First-principles data

rhombohedral Ga₅As₄Sb (#160), +2.4% uniaxial strain along [0001]
functional: r2SCAN
mean atomic volume: 24.3 A^3/atom

trigonal Al₄Se₃S (#156), -1.5% biaxial strain in the (0001) plane
functional: PBEsol+D3
strain-induced change in total energy: 4.083 meV/atom
direction-averaged in-plane stress σip (positive for tension): -1.899 GPa

GaAlNSb (R3m)
functional: AM05
N(E) within ~0.2 eV of EF: 0.336 states/eV per atom

rhombohedral PtCrK₄F₁₂ (#166), +1.5% biaxial strain in the (0001) plane
functional: PBEsol
net magnetization: 0.11 μB per atom

trigonal Pb₅Sn₂Si (#156)
functional: PET-MAD-S 1.6 (machine-learned potential)
lowest zone-center optical phonon frequency (negative if imaginary): 18.35 cm⁻¹

rhombohedral Al₂NP (#160), -2% uniaxial strain along [1-100]
functional: PBEsol
mean atomic volume: 14.8 A^3/atom

monoclinic Hf₂PbBaO₆ (#8)
functional: PBE0@PBE
theoretical smallest direct gap: 5.967 eV

TiMoN2 (P-6m2)
functional: r2SCAN
N(E) within ~0.2 eV of EF: 0.285 states/eV per atom
mean carrier speed at the Fermi energy: 2.218 10⁵ m/s

orthorhombic MoW₃O₁₂ (#47), -1% uniaxial strain along [100]
functional: PBE
mean atomic volume: 13.9 A^3/atom

trigonal Ga₂InNAs₂ (#156)
functional: PBEsol
N(E) within ~0.2 eV of EF: 0.122 states/eV per atom

Ba2ZrSnO6 (P4/mmm), +2% uniaxial strain along [110]
functional: HSE06
theoretical E_gap: 4.90 eV
lab value: unstrained BaZr0.5Sn0.5O3 (alloy, Pm-3m): band gap = 4.2 eV (UV-vis diffuse reflectance at room temperature)

half-Heusler BiPdCe
functional: PBE
net magnetization: 0.33 μB per atom

monoclinic NbTaHfSi₆ (#3)
functional: MACE-MPA-0 (machine-learned potential)
mean atomic volume: 15.1 A^3/atom

2H-GaSb
functional: HSE06@PBE
theoretical E_gap: 0.68 eV
lab value: GaSb (P63mc): band gap = 0.84 eV (nanostructure, monochromated valence EELS onset)

orthorhombic Zn₂MgTe₃ (#44), +3% biaxial strain in the (001) plane
functional: r2SCAN
largest Mg–ligand distance in the first coordination shell: 2.822 Å
(001) out-of-plane strain: -3.573 %

Zn4GeSi3N8 (P-4)
functional: PET-OMAD-S (machine-learned potential)
lowest zone-center optical phonon frequency (negative if imaginary): 140.5 cm⁻¹

trigonal NbTaTiC₃ (#156), +0.75% biaxial strain in the (10-10) plane
functional: MACE-MPA-0 (machine-learned potential)
mean atomic volume: 11.0 A^3/atom

tetragonal Zr₂HfN₃ (#139)
functional: PBE
N(E) within ~0.4 eV of EF: 0.298 states/eV per atom

trigonal HfSSe (#156)
functional: HSE06@PBE
theoretical smallest direct gap: 2.540 eV

monoclinic Nb₂ZnCdS₇ (#5), +1.5% biaxial strain in the (001) plane
functional: PBE0@PBE
theoretical smallest direct gap: 2.312 eV

MoWS₄, 2D form, -1% biaxial strain in its plane
functional: PBEsol
ionisation energy: 5.83 eV

Ag3AsO3 (R3c), +2% biaxial strain in the (0001) plane
functional: PBEsol
theoretical E_gap: 1.97 eV

monoclinic Sb₄O₄SeTe (#12)
functional: MACE-MPA-0 (machine-learned potential)
mean atomic volume: 18.5 A^3/atom

rhombohedral Al₄CdAs₄S (#160)
functional: PET-OMat-S (machine-learned potential)
lowest zone-center optical phonon frequency (negative if imaginary): 40.84 cm⁻¹

α-quartz SiO₂, -3% biaxial strain in the (0001) plane
functional: PET-OMat-S (machine-learned potential)
strain-induced change in total energy: 7.265 meV/atom
direction-averaged in-plane stress σip (positive for tension): -2.994 GPa

cubic ZnNi₃C (#221)
functional: SevenNet-0 (machine-learned potential)
formation enthalpy: -0.09 eV per atom

triclinic SnGeS₃Se (#1), +3% biaxial strain in the (001) plane
functional: HSE06@PBE
theoretical smallest direct gap: 2.916 eV

rhombohedral ZnMgSi₂O₆ (#146)
functional: rigid-ion Morse (force field)
compression modulus: 194 GPa

monoclinic Sn₂NiAg₅ (#6), +1.2% biaxial strain in the (100) plane
functional: PBEsol
a-axis lattice constant: 5.751 Å
b: 4.697 Å
lattice constant c: 10.26 Å
volumetric mass density: 10.01 g/cc
average nearest-neighbor distance: 2.797 Å
d_min(Ni–first shell): 2.694 Å

trigonal Bi₂Hg₃ (#164)
functional: PBE
remark: doubtful
N(E) within ~0.2 eV of EF: 0.519 states/eV per atom

tetragonal GaYCu₂S₄ (#82)
functional: SevenNet-l3i5 (machine-learned potential)
compression modulus: 63 GPa

trigonal MoWSi₂C₄ (#156), P3m1 order with 20% unlike pairs
functional: PBEsol
N(E) within ~0.4 eV of EF: 0.384 states/eV per atom